Computed values

We ran SCAN on SrI2 (strontium iodide) [#194] and found that its volume is 38.9 Å3/atom. Experimentally, SrI2 (Pbca) has a volume of 41.45 Å³/atom (diffraction).
We ran MACE-MPA-0 (machine-learned potential) on RuCo2Si4 [#166] and found that its volume is 13.3 Å3/atom.
When Bi6Se5 [#12] is calculated with GAM, the volume is 33.1 Å3/atom.
We ran r²SCAN+D3(BJ) on WMoSe4 [#187] (P-6m2 order with 0% unlike pairs) and found that its volume is 20.5 Å3/atom.
We ran PET-OMat-S (machine-learned potential) on Co3Si [#194] and found that its volume is 10.6 Å3/atom.
When K2NiF4-type Rb2ZnF4 [I4/mmm] is calculated with r2SCAN, the volume is 16.7 Å3/atom.
We ran HSE06 on Zr6NiBi2 [#189] and found that its volume is 21.9 Å3/atom.
When CaNiF6 [#148] (+3.6% biaxial strain in the (11-20) plane) is calculated with HSE06, the volume is 14.5 Å3/atom.
When PtAl3 [P63/mmc] is calculated with TM, the volume is 15.6 Å3/atom.
When Cr2MoTe6 [C2/m] is calculated with rVV10 (remark: doubtful), the volume is 26.6 Å3/atom.
When ScBi2O4Cl [#123] is calculated with HSE06, the volume is 15.7 Å3/atom.
We ran PET-OMAD-S (machine-learned potential) on Ca2NiN2 [#12] (-1% uniaxial strain along [010]) and found that its volume is 14.6 Å3/atom. Experiment gives unstrained Ca2NiN2 (I4/mmm) a volume of 15.56 Å³/atom (297 K, diffraction).
We ran rigid-ion Morse (force field) on Ba2Al2O5 [#123] and found that its volume is 13.4 Å3/atom.
When NbAs2 (niobium diarsenide) [#205] is calculated with r2SCAN, the volume is 21.4 Å3/atom. Measurements on NbAs2 (C2/m) find a volume of 18.01 Å³/atom (295 K, diffraction).
When scheelite-type yttrium orthovanadate (-4.5% uniaxial strain along [001]) is calculated with PBEsol, the volume is 11.4 Å3/atom. In experiments on unstrained YVO4 (I41/amd), the volume is 13.28 Å³/atom (diffraction).
When TaRhCoPt [#47] (+1% uniaxial strain along [001]) is calculated with PBEsol, the volume is 13.8 Å3/atom.